Computed values

| Crystal | Symmetry | System | Theory | Remark | Result | lab value |
|---|---|---|---|---|---|---|
| Ti3NbN4 | P4/mmm | - | GFN1-xTB (tight binding) | - | lowest optical phonon at the zone centre (negative if imaginary) 117.7 cm⁻¹ | - |
| PbSrZr₂O₆ | Cmmm, no. 65 | - | SevenNet-0+D3(BJ) (machine-learned potential) | - | energy of formation -2.93 eV/atom | - |
| InAl3C3 | P-6m2 | - | PET-MAD-S 1.6 (machine-learned potential) | - | volume 13.7 Å³/atom | - |
| wurtzite AlN | P63mc | -1.6% biaxial strain in the (10-10) plane | r²SCAN+D3(BJ) | without LO-TO splitting | top optical phonon 767 cm-1 | AlN (F-43m): highest zone-centre phonon 646 cm⁻¹ (film, infrared spectroscopic ellipsometry) |
| NiAg | R3̄m, no. 166 | - | vdW-DF2 | - | bulk modulus 97 GPa | - |
| SnSiS₄ | P3m1, no. 156 | - | PBE+D3(BJ) | - | energy of formation -0.56 eV/atom | - |
| TiO₂ | P6₂22, no. 180 | +2% biaxial strain in the (10-10) plane | Buckingham (force field) | - | volume 21.6 Å³/atom | unstrained TiO2 (P42/mnm): volume 10.40 Å³/atom (diffraction) |
| ScAl₅N₆ | C2/m, no. 12 | +2% uniaxial strain along [010], other dimensions held | mBJ | - | hole mass (harmonic mean over directions) 0.629 m_e | - |
| PbSiGe₂ | P3m1, no. 156 | +1.5% biaxial strain in the (0001) plane, other dimensions held | DFT (r2SCAN) | doubtful | mean Fermi velocity 3.749 10⁵ m/s | - |
| pyrite-type CdSe2 | Pa-3 | - | HSEsol | - | computed band gap 1.56 eV | - |
| FeCoTi4O8 | F-43m | - | PET-OMat-S (machine-learned potential) | - | bulk modulus 143 GPa | - |
| La3AlGe | Pm-3m | - | DFT-PBE | - | energy of formation -0.10 eV/atom | - |
| Mg₃Zn₅O₈ | P3m1, no. 156 | - | HSE06@PBE | - | computed smallest direct gap 2.919 eV | - |
| hcp Ru | - | - | GFN1-xTB (tight binding) | without LO-TO splitting | top optical phonon 197 cm-1 | - |
| Ru₇B₃ | P6₃mc, no. 186 | +2% biaxial strain in the (10-10) plane | DFT-PBEsol | - | volume 11.4 Å³/atom | unstrained Ru7B3 (P63mc): volume 11.37 Å³/atom (diffraction) |
| HfZr₃Si₄ | Pm, no. 6 | - | DFT-PBEsol | - | volume 17.1 Å³/atom | - |